Computed values

We ran DFT-LDA on orthorhombic Cl1 I1 Tl2 (Amm2) ((001) in-plane biaxial strain of -0.5%) and found that its cell volume per atom is 31.3 A^3/atom.

We ran WC on trigonal Al1 Ca1 F6 In1 (P312) and found that its cell volume per atom is 16.8 A^3/atom.

Experimentally, Au1 La1 O3 (Pbcm) has a volume of 15.02 Å³/atom (diffraction). We ran vdW-DF3-opt2 on orthorhombic Au1 La1 O3 (Ama2) and found that its cell volume per atom is 15.1 A^3/atom.

When monoclinic Ag1 F2 Na1 (P2_1/m) is calculated with DFT (PBEsol), the cell volume per atom is 13.3 A^3/atom.

Experiment gives unstrained ZrSi2 (Cmcm) a volume of 16.79 Å³/atom (diffraction). When C49 ZrSi2 ((001) in-plane biaxial strain of -3%) is calculated with r2SCAN meta-GGA, the cell volume per atom is 16.0 A^3/atom.

We ran rVV10 on 2H-SnS2 and found that its cell volume per atom is 23.6 A^3/atom.

We ran HSE12 on tetragonal Hg1 Mg2 Zr2 (I4/mmm) and found that its cell volume per atom is 21.8 A^3/atom.

When ZrSnPt3Se10 (P3m1) (at 1.5 GPa) is calculated with r2SCAN+D3(BJ), the cell volume per atom is 21.9 A^3/atom.

When rhombohedral Cd1 Hg2 S2 Se1 (R3m) is calculated with DFT (PBEsol), the cell volume per atom is 26.3 A^3/atom.

When ZrTa2C2 (Immm) is calculated with HSE06 hybrid DFT, the cell volume per atom is 13.8 A^3/atom.

We ran r2SCAN+SOC on HfIr (Cmmm) and found that its cell volume per atom is 17.3 A^3/atom.

We ran DFT (PBEsol) on tetragonal Ag2 Cu2 Te4 Ti1 (I-42m) ((001) in-plane biaxial strain of -1.5%) and found that its cell volume per atom is 25.1 A^3/atom.

We ran DFT-LDA on Ge3S5Se (R3) and found that its cell volume per atom is 19.3 A^3/atom.

We ran GFN1-xTB (tight binding) on rhombohedral Si7 Sn1 (R3) and found that its cell volume per atom is 20.5 A^3/atom.

We ran GAM on orthorhombic Ag1 Au1 In3 Sn1 (Pmm2) and found that its cell volume per atom is 27.5 A^3/atom.

We ran rVV10 on HfTaSnSe6 (P3m1) and found that its cell volume per atom is 25.3 A^3/atom.

We ran optPBE-vdW on MgScPtCu (F-43m) and found that its cell volume per atom is 16.8 A^3/atom.

We ran MACE-MPA-0 (machine-learned potential) on rhombohedral Cr1 F6 Zn1 (R-3) (uniaxial strain ∥ [0001]: -1.2%) and found that its cell volume per atom is 13.7 A^3/atom.

When rhombohedral Ag3 K3 Sb2 (R-3m) is calculated with MS2, the cell volume per atom is 30.7 A^3/atom.

We ran r2SCAN meta-GGA on tetragonal Bi2 O2 Te1 (I4/mmm) and found that its cell volume per atom is 20.4 A^3/atom.

We ran DFT (PBEsol) on Sc3N2 (R-3m) and found that its cell volume per atom is 13.9 A^3/atom.

When eta-Ti3N2 (R-3m) is calculated with HSE06 hybrid DFT, the cell volume per atom is 11.0 A^3/atom.

When cubic Ni4N ((001) in-plane biaxial strain of -1.2%) is calculated with MS-B86bl, the cell volume per atom is 10.0 A^3/atom.

We ran DFT (PBEsol) on tetragonal Ag2 As1 Cu1 Se4 (I-4) and found that its cell volume per atom is 23.6 A^3/atom.

When orthorhombic Ge1 Nb1 Si1 V1 (Pmm2) is calculated with AM05, the cell volume per atom is 14.8 A^3/atom.

We ran DFT-LDA on triclinic As2 Cd1 Mg1 P2 Sn2 (P1) and found that its cell volume per atom is 25.8 A^3/atom.

We ran rVV10 on tetragonal Ge1 Mg2 Pt4 Zr1 (P4/mmm) and found that its cell volume per atom is 17.3 A^3/atom.

When tetragonal In1 Nd1 O1 (P4/nmm) is calculated with SevenNet-0 (machine-learned potential) (remark: doubtful: it relaxed to a cell whose proportions differ from the given one's by over 8%), the cell volume per atom is 22.4 A^3/atom.

We ran MACE-MPA-0 (machine-learned potential) on monoclinic Ba2 Ca1 S4 Sr1 (P2/m) and found that its cell volume per atom is 29.6 A^3/atom.

We ran vdW-DF3-opt1 on trigonal Cs1 F6 Rb1 Te1 (P3) ((0001) in-plane biaxial strain of +0.5%) and found that its cell volume per atom is 18.4 A^3/atom.

We ran MACE-MPA-0 (machine-learned potential) on LaCoIn5 (P4/mmm) and found that its cell volume per atom is 23.9 A^3/atom.

When cubic Ir1 Mg1 Pb1 Sc1 (F-43m) is calculated with WC, the cell volume per atom is 18.3 A^3/atom.